Calculated properties

cotunnite HfO₂, -1% uniaxial deformation along [010] | GW (G0W0@HSE06) | calculated lowest direct bandgap 5.086 eV | median photon energy hν for optical transitions 10.87 eV; vs measured: unstrained HfO2 (monoclinic, P21/c): smallest direct gap = 5.61 eV (powder, 300 K, diffuse reflectance)
AlIrTiCa [P4/nmm, No. 129], -1.5% biaxial (110) strain at constant perpendicular cell length | DFT-LDA (remark: doubtful: the average over energy may be far from the value at the Fermi level itself, and can even change the other way) | density of states within about 0.2 eV of the Fermi energy 0.363 states/eV per atom
Co₄Ir₃ [Immm, No. 71], under 9 GPa | r²SCAN | density of states within about 0.2 eV of the Fermi energy 1.237 states/eV per atom | spin polarization near the Fermi level -23.07 % | largest local magnetic moment (spin contribution) 1.960 μ_B
Ac₂SiI₂ [P3̄m1, No. 164], (0001) in-plane biaxial strain of +2% | rev-vdW-DF2 | conduction-band effective mass 0.32 m_0